Calculated properties

HSE06 run on Ba₂Sc₂O₅ in No. 123, at 9 GPa (remark: doubtful: two programs disagree under PBEsol) finished: computed band gap Eg = 3.07 eV
PBEsol run on orthorhombic ZnGeN2 in Pna21 finished: electron band mass = 0.18 mₑ
WC run on TaFe₄Au in No. 216 finished: magnetization M = 1.02 μB per atom
r2SCAN+rVV10 run on Ag₂Sb₂MnS₆ in No. 12 finished: magnetization M = 0.41 μB per atom
PBEsol run on Ca₅Ga₄Ge in No. 123 finished: enthalpy of formation = -0.47 eV per atom
r2SCAN run on LiSc2OsO6 in P21/c finished: atomic volume = 10.6 Å³/atom
PET-MAD-S 1.6 (machine-learned potential) run on Sr₃Mg₂Ag₂P₄ in No. 164 finished: c44 = 38.72 GPa, isotropic Poisson ratio (VRH) = 0.211, longitudinal wave velocity of the polycrystalline aggregate = 5.127 km/s, transverse sound velocity vt of the polycrystalline aggregate = 3.104 km/s, Debye characteristic temperature from elastic data = 357.4 K
r2SCAN run on rock-salt CaS in Fm-3m finished: atomic volume = 23.2 Å³/atom; vs measured: volume = 23.03 Å³/atom (diffraction)
rev-vdW-DF2 run on Sn₄S₃Se in No. 25 finished: enthalpy of formation = -0.55 eV per atom
rev-vdW-DF2 run on Ag₂TeBr₆ in No. 148, R3 order with 67% unlike pairs finished: ΔE relative to the R-3 ordered structure (67% unlike pairs) = 0.015 meV/atom
SevenNet-0 (machine-learned potential) run on Ti6O in P-31c, +2.4% biaxial strain in the (10-10) plane finished: energy difference ΔE with respect to the unstrained lattice = 8.185 meV/atom, average in-plane stress (tensile positive) = 3.648 GPa
HSE06 run on HgSnSe in P21/m, on the lattice of HgGeSe finished: computed band gap Eg = 0.00 eV